{"compound": "cubic CaF2", "system": "+1% biaxial strain parallel to (111)", "method": "r2SCAN meta-GGA", "lowest q = 0 optical phonon frequency ν_opt (minus sign if imaginary) [cm-1]": 247.8, "mean electronic dielectric constant ε_∞": 2.186, "lab value": "unstrained CaF2 (Fm-3m): electronic permittivity 2.05"}
{"compound": "ordered Sn0.5Ge0.5S0.5Se1.5", "space_group": "P3m1", "method": "PET-MAD-S 1.6+D3(BJ) (machine-learned potential)", "lowest q = 0 optical phonon frequency ν_opt (minus sign if imaginary) [cm-1]": 25.84}
{"compound": "TaSbS5", "space_group": "P2/m", "method": "MACE-MPA-0 (machine-learned potential)", "lowest q = 0 optical phonon frequency ν_opt (minus sign if imaginary) [cm-1]": -160.6}
{"compound": "zirconium silicide (ZrSi)", "space_group": "Cmmm", "system": "constrained to the TiSi lattice", "method": "DFT (PBE)", "lowest q = 0 optical phonon frequency ν_opt (minus sign if imaginary) [cm-1]": 181.3}
{"compound": "tantalum tungsten titanium silicide (TaWTi2Si4)", "space_group": "Pmm2", "method": "PET-OMat-S (machine-learned potential)", "lowest q = 0 optical phonon frequency ν_opt (minus sign if imaginary) [cm-1]": 88.35}
{"compound": "YScAl2N4", "space_group": "P2/m", "system": "-1.5% biaxial strain in the (001) plane", "method": "SevenNet-0 (machine-learned potential)", "lowest q = 0 optical phonon frequency ν_opt (minus sign if imaginary) [cm-1]": 107.5}
{"compound": "intermetallic TaAl", "space_group": "P-6m2", "method": "DFT (PBE)", "lowest q = 0 optical phonon frequency ν_opt (minus sign if imaginary) [cm-1]": 168.7}
{"compound": "HfCl4", "space_group": "P2/c", "method": "PET-OMAD-S+D3(BJ) (machine-learned potential)", "lowest q = 0 optical phonon frequency ν_opt (minus sign if imaginary) [cm-1]": 41.11}
{"compound": "copper zinc zirconium sulfide (Cu2ZnZrS4)", "space_group": "I-4", "method": "PET-OMat-S (machine-learned potential)", "lowest q = 0 optical phonon frequency ν_opt (minus sign if imaginary) [cm-1]": 67.70}
{"compound": "wurtzite ZnO", "space_group": "P63mc", "system": "+1.2% uniaxial strain along [0001]", "method": "r2SCAN meta-GGA", "lowest q = 0 optical phonon frequency ν_opt (minus sign if imaginary) [cm-1]": 91.81}
{"compound": "intermetallic Ni3Ag3Sn2", "space_group": "R3m", "method": "MACE-MPA-0 (machine-learned potential)", "lowest q = 0 optical phonon frequency ν_opt (minus sign if imaginary) [cm-1]": 31.28}
{"compound": "YTaO4", "space_group": "P-4m2", "method": "r2SCAN meta-GGA", "lowest q = 0 optical phonon frequency ν_opt (minus sign if imaginary) [cm-1]": -179.8}
{"compound": "wurtzite GaAs", "space_group": "P63mc", "system": "+1.5% biaxial strain parallel to (0001)", "method": "PBEsol+D3", "lowest q = 0 optical phonon frequency ν_opt (minus sign if imaginary) [cm-1]": 50.71}
{"compound": "HfVS4", "space_group": "Pc", "method": "MACE-MPA-0 (machine-learned potential)", "lowest q = 0 optical phonon frequency ν_opt (minus sign if imaginary) [cm-1]": 64.91}
{"compound": "α-HgS", "system": "-1.5% biaxial strain parallel to (10-10)", "method": "PBE+D3(BJ)", "lowest q = 0 optical phonon frequency ν_opt (minus sign if imaginary) [cm-1]": 34.91}
{"compound": "ordered GaP0.5Sb0.5", "space_group": "P-4m2", "method": "DFT-LDA", "lowest q = 0 optical phonon frequency ν_opt (minus sign if imaginary) [cm-1]": 68.81}
{"compound": "CdHgTe2", "space_group": "P3m1", "system": "-3% uniaxial strain along [11-20], other dimensions held", "method": "PET-OMAD-S (machine-learned potential)", "lowest q = 0 optical phonon frequency ν_opt (minus sign if imaginary) [cm-1]": 17.57}
{"compound": "wurtzite AlP", "space_group": "P63mc", "method": "DFT (PBE)", "lowest q = 0 optical phonon frequency ν_opt (minus sign if imaginary) [cm-1]": 105.2, "mean electronic dielectric constant ε_∞": 8.203, "lab value": "AlP (zinc-blende, F-43m): electronic permittivity 7.5"}
{"compound": "TaW3S2Se6", "space_group": "Pm", "method": "GFN1-xTB (tight binding)", "lowest q = 0 optical phonon frequency ν_opt (minus sign if imaginary) [cm-1]": 21.28}
{"compound": "4H-SiC", "system": "shear strain of +1.2% between the [11-20] and [1-100] directions", "method": "DFT (PBEsol)", "lowest q = 0 optical phonon frequency ν_opt (minus sign if imaginary) [cm-1]": 187.6, "mean electronic dielectric constant ε_∞": 7.211, "static refractive index n(0) averaged over directions": 2.685, "lab value": "unstrained SiC (4-layer polytype, P63mc): electronic permittivity 6.56 (in the basal plane, long-wavelength limit of Cauchy fit to measured indices); unstrained SiC (4H, P63mc): refractive index 2.64 (at 600 nm)"}
{"compound": "SnGeS2Se2", "space_group": "Pm", "method": "PBE+D3(BJ)", "lowest q = 0 optical phonon frequency ν_opt (minus sign if imaginary) [cm-1]": 73.80}
{"compound": "copper cadmium gallium sulfide (CuCd2GaS4)", "space_group": "I-42m", "method": "DFT (PBE)", "lowest q = 0 optical phonon frequency ν_opt (minus sign if imaginary) [cm-1]": 63.27}
{"compound": "3R graphite (C)", "system": "-2% biaxial strain parallel to (0001)", "method": "r2SCAN+rVV10", "lowest q = 0 optical phonon frequency ν_opt (minus sign if imaginary) [cm-1]": 872.9}
{"compound": "intermetallic NiAl5", "space_group": "R-3c", "method": "MACE-MPA-0 (machine-learned potential)", "lowest q = 0 optical phonon frequency ν_opt (minus sign if imaginary) [cm-1]": 42.77}